{"formula": "YFe4N4", "sg": "I4/m", "xc": "r²SCAN", "calculated band gap [eV]": 0.00}
{"formula": "RbKPdO2", "sg": "Imm2, no. 44", "xc": "HSE06", "calculated band gap [eV]": 3.21}
{"formula": "KAu", "sg": "Fm-3m, no. 225", "xc": "HSE06", "calculated band gap [eV]": 2.54}
{"formula": "Ti5Se4S2Cl8", "sg": "P-1", "xc": "HSE06", "calculated band gap [eV]": 0.46}
{"formula": "Ba2BiNbO6", "sg": "R-3, no. 148", "xc": "r²SCAN", "calculated band gap [eV]": 2.43, "experiment": "Ba2BiNbO6 (double perovskite, R-3): band gap 2.8 eV (film, 300 K, UV-vis-NIR absorption)"}
{"formula": "PuPd3B2", "sg": "P6/mmm, no. 191", "xc": "PBE", "calculated band gap [eV]": 0.00}
{"formula": "CeHfO4", "sg": "P-4m2", "xc": "HSE06", "calculated band gap [eV]": 3.71}
{"formula": "Cs2V2HF5", "sg": "Amm2, no. 38", "xc": "r2SCAN+U", "calculated band gap [eV]": 3.29}
{"formula": "(H3O)HSO4", "sg": "P1", "xc": "r2SCANh", "calculated band gap [eV]": 7.52}
{"formula": "V3SiB5", "sg": "Cmcm, no. 63", "xc": "PBE", "calculated band gap [eV]": 0.00}
{"formula": "K3AlBi2", "sg": "Ibam, no. 72", "xc": "r2SCAN+rVV10", "calculated band gap [eV]": 0.63}
{"formula": "TmZnAsS", "sg": "R-3m, no. 166", "xc": "r²SCAN", "remark": "4f levels left out", "calculated band gap [eV]": 0.70}
{"formula": "orthorhombic BiSbSe3", "sg": "Pnma, no. 62", "xc": "HSE06", "calculated band gap [eV]": 1.41}
{"formula": "Y2Co3In", "sg": "P63/mmc, no. 194", "case": "no spin", "xc": "r²SCAN", "calculated band gap [eV]": 0.00}
{"formula": "xenotime-type LaPO4", "xc": "r²SCAN", "calculated band gap [eV]": 5.49, "experiment": "LaPO4 (P21/c): band gap 8.7 eV"}
{"formula": "Na4Zn2SnGe", "sg": "Pmmn, no. 59", "xc": "HSE06", "calculated band gap [eV]": 0.00}
{"formula": "Hf2Al3C4", "sg": "P63/mmc", "xc": "PBE", "calculated band gap [eV]": 0.00}
{"formula": "Cs2CuFeCl6", "sg": "I4/mmm, no. 139", "xc": "r²SCAN", "calculated band gap [eV]": 0.42}
{"formula": "CrAsS", "sg": "P21/c, no. 14", "xc": "r²SCAN", "calculated band gap [eV]": 0.44}
{"formula": "LuBi3O4Se2", "sg": "Cm", "xc": "HSE06+D3", "calculated band gap [eV]": 1.29}
{"formula": "K2PdBr6", "sg": "Fm-3m, no. 225", "xc": "DD-r2SCANH with spin-orbit coupling", "calculated band gap [eV]": 1.56}
{"formula": "NaBaInAs2", "sg": "I-4m2", "xc": "HSEsol", "calculated band gap [eV]": 0.21}
{"formula": "LaIrH6", "sg": "R-3m", "xc": "HSE06", "calculated band gap [eV]": 3.30}
{"formula": "Zn2Si2AsP3", "sg": "C2, no. 5", "xc": "r2SCANh", "calculated band gap [eV]": 1.96}